Simulation summary

Calculations on AuSn2 (Pnnm) (biaxially strained by +1.5% in the (010) plane) with DFT-r2SCAN yield a lattice parameter along the a axis of 5.525 Å, a lattice parameter b of 6.868 Å, a cell length c of 4.065 Å, a crystal density of 9.352 g/cm3, an average nearest-neighbor distance of 2.741 Å and a shortest center-to-vertex distance in the Au coordination polyhedron of 2.741 Å. As measured, unstrained AuSn2 (ε, orthorhombic, Pbca) has a density of 10.07 g/cm³.
Calculations on TaTiNb4Si4 (P4/m) (biaxially strained by +1% in the (001) plane) with DFT-r2SCAN yield a lattice parameter along the a axis of 6.753 Å, a cell length c of 3.474 Å, a crystal density of 7.472 g/cm3, an average nearest-neighbor distance of 2.538 Å, a shortest center-to-vertex distance in the Si coordination polyhedron of 2.429 Å and a longest center-to-vertex distance in the Si coordination polyhedron of 2.690 Å.
With DFT-r2SCAN, we obtain for V4NiPd (Cmmm) (biaxially strained by +3% in the (001) plane) a lattice parameter along the a axis of 4.086 Å, a lattice parameter b of 12.43 Å, a cell length c of 3.103 Å, a crystal density of 7.772 g/cm3, an average nearest-neighbor distance of 2.559 Å and a shortest center-to-vertex distance in the V coordination polyhedron of 2.556 Å.
Calculations on Ba2Bi3 (C2/m) with DFT-PBEsol yield a lattice parameter along the a axis of 9.142 Å, a lattice parameter b of 10.09 Å, a cell length c of 4.772 Å, a crystal density of 7.973 g/cm3, an average nearest-neighbor distance of 3.392 Å and a mean Bi–neighbor distance (3 nearest neighbors) of 3.288 Å.
Calculations on NbTe2Br2 (P-1) (biaxially strained by +4.5% in the (001) plane) with r2SCAN+D3(BJ) yield a lattice parameter along the a axis of 7.102 Å, a lattice parameter b of 7.350 Å, a cell length c of 7.631 Å, a crystal density of 5.405 g/cm3, an average nearest-neighbor distance of 2.779 Å and a shortest center-to-vertex distance in the Br coordination polyhedron of 2.860 Å.
Calculations on hafnium ditelluride (HfTe2) (P6_3mc) (P = 4.5 GPa) with r2SCAN+D3(BJ) yield a lattice parameter along the a axis of 3.848 Å, a cell length c of 12.97 Å, a crystal density of 8.660 g/cm3, an average nearest-neighbor distance of 2.838 Å, a shortest center-to-vertex distance in the Hf coordination polyhedron of 2.835 Å and a longest center-to-vertex distance in the Hf coordination polyhedron of 2.845 Å.
Calculations on TeBr3 (Cm) with HSE06+D3 yield a lattice parameter along the a axis of 6.999 Å, a lattice parameter b of 12.05 Å, a cell length c of 7.376 Å, a crystal density of 4.149 g/cm3, an average nearest-neighbor distance of 2.616 Å and a β (conventional cell) of 109.1 °.
With rVV10, we obtain for C2F4S2 (P2_1/c) (remark: doubtful) a lattice parameter along the a axis of 5.531 Å, a lattice parameter b of 5.029 Å and a cell length c of 8.721 Å.
Calculations on Cs2NaInI4 (P2/m) with DFT-r2SCAN yield a lattice parameter along the a axis of 8.882 Å, a lattice parameter b of 5.086 Å, a cell length c of 8.965 Å, a crystal density of 3.948 g/cm3, an average nearest-neighbor distance of 3.507 Å and a β (conventional cell) of 108.8 °.
With DFT-r2SCAN, we obtain for Mg2CuInS4 (I-42m) a lattice parameter along the a axis of 5.609 Å, a cell length c of 11.16 Å, a crystal density of 3.361 g/cm3 and an average nearest-neighbor distance of 2.379 Å.
With DFT-r2SCAN, we obtain for InGaSb2 (P3m1) a lattice parameter along the a axis of 4.471 Å, a cell length c of 7.399 Å, a crystal density of 5.550 g/cm3 and an average nearest-neighbor distance of 2.709 Å.
Calculations on TaNbGe (Fmmm) (+1% uniaxial strain along [001]) with DFT-r2SCAN yield a lattice parameter along the a axis of 5.255 Å, a lattice parameter b of 8.739 Å, a cell length c of 8.861 Å, a crystal density of 11.31 g/cm3, an average nearest-neighbor distance of 2.662 Å and a shortest center-to-vertex distance in the Ta coordination polyhedron of 2.671 Å.
Calculations on Mg2CdHgZn2Te6 (P2) (+2.4% biaxial strain in the (001) plane) with DFT-HSE06 yield a lattice parameter along the a axis of 4.658 Å, a lattice parameter b of 10.43 Å, a cell length c of 7.370 Å, a crystal density of 5.833 g/cm3, an average nearest-neighbor distance of 2.783 Å and a shortest center-to-vertex distance in the Mg coordination polyhedron of 2.827 Å.
With DFT-r2SCAN, we obtain for Ti2RuSi2 (Immm) (biaxially strained by +0.8% in the (001) plane) a lattice parameter along the a axis of 3.804 Å, a lattice parameter b of 5.130 Å, a cell length c of 7.599 Å, a crystal density of 5.666 g/cm3, an average nearest-neighbor distance of 2.466 Å and a shortest center-to-vertex distance in the Ru coordination polyhedron of 2.361 Å.
With DFT-r2SCAN, we obtain for AlB2N2P (I-4m2) a lattice parameter along the a axis of 2.980 Å, a cell length c of 12.63 Å, a crystal density of 3.184 g/cm3, an average nearest-neighbor distance of 1.774 Å, a shortest center-to-vertex distance in the B coordination polyhedron of 1.720 Å and a longest center-to-vertex distance in the B coordination polyhedron of 1.905 Å.
Calculations on AlBNP (P3m1) (P = 10 GPa) with DFT-r2SCAN yield a lattice parameter along the a axis of 3.104 Å, a cell length c of 5.214 Å, a crystal density of 3.158 g/cm3, an average nearest-neighbor distance of 1.747 Å, a shortest center-to-vertex distance in the P coordination polyhedron of 1.941 Å and a longest center-to-vertex distance in the P coordination polyhedron of 1.941 Å.
Calculations on β-NaFeO2-type zinc germanium nitride with DFT-HSE06 yield a lattice parameter along the a axis of 5.452 Å, a lattice parameter b of 6.436 Å, a cell length c of 5.184 Å, a crystal density of 6.061 g/cm3, an average nearest-neighbor distance of 1.897 Å and a mean Ge–neighbor distance (4 nearest neighbors) of 1.858 Å. As measured, it has a = 5.45 Å (powder, neutron diffraction, on the paper's own axes).
With DFT-r2SCAN, we obtain for Sr2Ru4Si3Ge (Amm2) (at 10 GPa) a lattice parameter along the a axis of 5.923 Å, a lattice parameter b of 5.920 Å, a cell length c of 9.636 Å, a crystal density of 7.239 g/cm3, an average nearest-neighbor distance of 2.513 Å and a shortest center-to-vertex distance in the Ru coordination polyhedron of 2.333 Å.
With DFT-r2SCAN, we obtain for SrAuSn3 (I4mm) a lattice parameter along the a axis of 4.982 Å, a cell length c of 11.20 Å, a crystal density of 7.655 g/cm3 and an average nearest-neighbor distance of 2.923 Å.
Calculations on Sc2AlN3 (P-3m1) (biaxially strained by -1% in the (0001) plane) with DFT-r2SCAN yield a lattice parameter along the a axis of 3.060 Å, a cell length c of 7.560 Å, a crystal density of 4.303 g/cm3, an average nearest-neighbor distance of 2.152 Å, a shortest center-to-vertex distance in the N coordination polyhedron of 2.095 Å and a longest center-to-vertex distance in the N coordination polyhedron of 2.210 Å.
Calculations on scandium(III) selenide (Sc2Se3) (Immm) (ε_[010] = +1%, uniaxial) with DFT-r2SCAN yield a lattice parameter along the a axis of 3.825 Å, a lattice parameter b of 5.449 Å, a cell length c of 11.86 Å, a crystal density of 4.389 g/cm3, an average nearest-neighbor distance of 2.687 Å and a shortest center-to-vertex distance in the Sc coordination polyhedron of 2.681 Å. Experimentally, unstrained Sc2Se3 (Sc2S3 type, orthorhombic, Fddd) has a density of 4.55 g/cm³ (298 K).
Calculations on In2GaAlSb3As (P1) (biaxially strained by +1% in the (001) plane) with DFT-r2SCAN yield a lattice parameter along the a axis of 6.306 Å, a lattice parameter b of 6.308 Å, a cell length c of 7.574 Å, a crystal density of 5.211 g/cm3, an average nearest-neighbor distance of 2.606 Å and a shortest center-to-vertex distance in the Al coordination polyhedron of 2.490 Å.
With DFT-r2SCAN, we obtain for Ta2NbC3 (P4/nmm) a lattice parameter along the a axis of 3.160 Å, a cell length c of 13.42 Å, a crystal density of 12.16 g/cm3 and an average nearest-neighbor distance of 2.213 Å.
Calculations on MgCdO2 (R3m) (P = 4 GPa) with DFT-r2SCAN yield a lattice parameter along the a axis of 3.324 Å, a cell length c of 16.91 Å, a crystal density of 5.194 g/cm3 and an average nearest-neighbor distance of 2.000 Å.
Calculations on Mn3FeAl4 (P4/mmm) (biaxially strained by -1.5% in the (110) plane) with DFT-PBEsol yield a lattice parameter along the a axis of 2.825 Å, a cell length c of 12.01 Å, a crystal density of 5.693 g/cm3, an average nearest-neighbor distance of 2.461 Å, a shortest center-to-vertex distance in the Mn coordination polyhedron of 2.498 Å and a longest center-to-vertex distance in the Mn coordination polyhedron of 3.072 Å.
With DFT-r2SCAN, we obtain for LuTi2Ga4 (I4/mmm) (+1.2% uniaxial strain along [001]) a lattice parameter along the a axis of 6.624 Å, a cell length c of 5.507 Å, a crystal density of 7.553 g/cm3, an average nearest-neighbor distance of 2.682 Å, a shortest center-to-vertex distance in the Ga coordination polyhedron of 2.605 Å and a longest center-to-vertex distance in the Ga coordination polyhedron of 2.929 Å. Experimentally, unstrained LuTi2Ga4 (YbMo2Al4 type, I4/mmm) has a = 6.662, c = 5.484 Å.
With DFT-r2SCAN, we obtain for TaMoGe2Si2 (Amm2) a lattice parameter along the a axis of 4.661 Å, a lattice parameter b of 4.669 Å, a cell length c of 8.136 Å, a crystal density of 8.972 g/cm3 and an average nearest-neighbor distance of 2.674 Å.
Calculations on KMgBi (P4/nmm) with DFT-r2SCAN yield a lattice parameter along the a axis of 4.904 Å, a cell length c of 8.398 Å, a crystal density of 4.480 g/cm3, an average nearest-neighbor distance of 3.220 Å, a shortest center-to-vertex distance in the K coordination polyhedron of 3.673 Å and a longest center-to-vertex distance in the K coordination polyhedron of 3.821 Å. As measured, it has a = 4.881, c = 8.377 Å (295 K, powder X-ray diffraction).
Calculations on Fe5Ni (P4/mmm) (+3% uniaxial strain along [001]) with DFT-r2SCAN (remark: not the ground state) yield a lattice parameter along the a axis of 2.452 Å, a cell length c of 11.87 Å, a crystal density of 7.864 g/cm3, an average nearest-neighbor distance of 2.452 Å, a shortest center-to-vertex distance in the Ni coordination polyhedron of 2.452 Å and a longest center-to-vertex distance in the Ni coordination polyhedron of 2.528 Å.
With DFT-r2SCAN, we obtain for Hg3Zn2Te5 (I-4m2) a lattice parameter along the a axis of 4.509 Å, a cell length c of 32.04 Å, a crystal density of 6.986 g/cm3 and an average nearest-neighbor distance of 2.736 Å.
With DFT-r2SCAN, we obtain for Sc2HfIr3 (P2/m) a lattice parameter along the a axis of 4.436 Å, a lattice parameter b of 3.442 Å, a cell length c of 6.999 Å, a crystal density of 13.84 g/cm3, an average nearest-neighbor distance of 2.793 Å and a mean Hf–neighbor distance (14 nearest neighbors) of 2.989 Å.
With DFT-PBEsol, we obtain for HfAlC2 (P4/mmm) a lattice parameter along the a axis of 3.184 Å, a cell length c of 4.435 Å, a crystal density of 8.473 g/cm3 and an average nearest-neighbor distance of 2.218 Å.